optB88-vdW gives a free-standing 2D crystal of 2H-WTe₂ (1L) an E_vac − E_CBM of 3.8 eV.

r2SCAN+D3(BJ) predicts that chlorine incorporated on the oxygen sublattice (next to 4 Ti) in ordered Hf₁.₅Ti₁.₅N₂O₃ (Amm2, #38) (8.33% Cl-doped) has a total spin moment m_s of the cell of 1 μ_B and a maximum atom-resolved spin moment of 0.424 μ_B.

rev-vdW-DF2 predicts that a free-standing 2D crystal of monoclinic TaTe₂ (C2/m, #12) (2 monolayers) has a computed electronic band gap of 0.0 eV. When bulk TaTe2 (C2/m) is measured, the band gap is 0 eV (metallic, no gap).

WC gives antimony incorporated on the sulfur sublattice (next to 1 Mg and 3 Zn) in ordered Mg₀.₅Cd₀.₂₅Zn₀.₂₅S (R3m, #160) (site fraction 1/16) (remark: doubtful: it includes the strain energy of another functional's geometry) a substitution energy of 3.1 eV.

GGA-PBEsol gives aluminum incorporated on the cadmium sublattice in CaCdGeP₂ (P6₃mc, #186) (site fraction 1/6) a lattice parameter a of 3.942 angstrom, a lattice parameter c of 16.58 angstrom, an average distance from the dopant site to its 4 nearest neighbors of 2.408 angstrom and a relative change in volume per atom of -1.554 %.

PBE+D3(BJ) gives α-TiNI (Pmmn) a lattice parameter a of 3.501 angstrom, a cell length b of 3.945 angstrom and a lattice parameter c of 8.875 angstrom. Experimentally, TiNI (Pmmn) has a = 3.941, b = 3.515, c = 8.955 Å (on the paper's own axes).

r²SCAN predicts that B substituting for N (site 1 of 3) in Hf5ZrN6 (P-6m2) (5.56% B) has a DOS within ~0.4 eV of E_F of 0.234 states/eV per atom.

RPBE gives a MnP-type NiSi(001) slab (8.3 Å thick) (remark: doubtful: it includes the strain energy of another functional's geometry) a surface energy σ of 1.9 J/m².